Pb<sub>4</sub>Rb<sub>3</sub>CsBr<sub>12</sub> (Im-3m) by r2SCAN => volume per atom 41.6 Å³ per atom
Au<sub>5</sub>Pd<sub>3</sub> (Cmmm) by PBEsol => volume per atom 16.0 Å³ per atom
VP (I41md) by r2SCAN => volume per atom 13.2 Å³ per atom; vs experimental value: VP (P63/mmc): volume 13.62 Å³/atom (diffraction)
tetragonal KN<sub>3</sub> by HSEsol => volume per atom 16.1 Å³ per atom; vs experimental value: volume 16.62 Å³/atom (diffraction)
Au<sub>2</sub>Cu<sub>2</sub>Pd (C2/m) by EAM (force field) => volume per atom 14.6 Å³ per atom
Zn<sub>2</sub>Au<sub>2</sub>YSr (P-3m1) by r2SCAN => volume per atom 22.9 Å³ per atom
RhCoAs<sub>2</sub> (Pmn2<sub>1</sub>) by PBEsol => volume per atom 14.2 Å³ per atom
Ir<sub>2</sub>Lu<sub>5</sub> (C2/c) by r²SCAN+SOC => volume per atom 24.0 Å³ per atom; vs experimental value: volume 23.72 Å³/atom (diffraction)
LaInZnTe3 (P21/m) by HSE06 => volume per atom 36.1 Å³ per atom
Ag<sub>6</sub>RbCsS<sub>4</sub> (C2/m) by HSE06 => volume per atom 32.7 Å³ per atom
Sc3ZrPd2 (P4/mmm) by PET-OMat-S (machine-learned potential) => volume per atom 20.0 Å³ per atom
La2Pt2SiGe3 (Amm2) by PBEsol => volume per atom 20.3 Å³ per atom
LiKO (Cmce) by PET-OMat-S (machine-learned potential) => volume per atom 15.3 Å³ per atom
CdZn4S2Te3 (Cm) by PBEsol => volume per atom 25.2 Å³ per atom
GeSiO<sub>4</sub> (Cmmm) by r2SCAN => volume per atom 8.5 Å³ per atom
BiIrTe (P2<sub>1</sub>3) by PET-MAD-S 1.6 (machine-learned potential) => volume per atom 23.7 Å³ per atom
Nb<sub>5</sub>TaS<sub>8</sub> (Pm) by r2SCAN => volume per atom 19.4 Å³ per atom
AgRuZrSc (P4mm) by r²SCAN+D3(BJ) => volume per atom 18.2 Å³ per atom
CdAlSbSe (R3m) by PBEsol => volume per atom 28.5 Å³ per atom
PdAg<sub>2</sub>Co<sub>3</sub>Sb<sub>6</sub> (R-3) by HSE06 => volume per atom 19.3 Å³ per atom
BiSn<sub>2</sub>SbSe<sub>6</sub> (R3) by optB88-vdW => volume per atom 30.1 Å³ per atom
Co<sub>2</sub>WMnTi<sub>8</sub> (C2/m) by r2SCAN => volume per atom 14.7 Å³ per atom
CdK<sub>2</sub>Cs<sub>2</sub>As<sub>2</sub> (R-3m) by WC => volume per atom 41.9 Å³ per atom
GaInCa<sub>2</sub>PN (Imm2) by PBEsol => volume per atom 20.5 Å³ per atom
Cu<sub>2</sub>TiZrSi<sub>4</sub> (P4mm) by PBEsol => volume per atom 14.2 Å³ per atom
Pb<sub>4</sub>NaKRb<sub>2</sub>Sb<sub>4</sub> (Cm) by PET-MAD-S 1.6+D3(BJ) (machine-learned potential) => volume per atom 36.8 Å³ per atom
Cd<sub>2</sub>Mg<sub>2</sub>S<sub>3</sub>Se (P4/mmm) by r2SCAN => volume per atom 19.8 Å³ per atom
Cd<sub>4</sub>PtPdY<sub>3</sub> (Cm) by PBEsol => volume per atom 22.2 Å³ per atom
Co<sub>3</sub>CrSc<sub>2</sub> (C2/m) by SevenNet-l3i5 (machine-learned potential) => volume per atom 13.8 Å³ per atom
Al<sub>3</sub>NiTi<sub>2</sub> (P6<sub>3</sub>/mmc) by PET-OMat-S (machine-learned potential) => volume per atom 15.0 Å³ per atom
ZnRh<sub>2</sub>Ge (P4/mmm) by SevenNet-l3i5 (machine-learned potential) => volume per atom 14.0 Å³ per atom
In<sub>3</sub>PtPd<sub>2</sub>U<sub>3</sub> (P-6) by MACE-MPA-0 (machine-learned potential) => volume per atom 21.9 Å³ per atom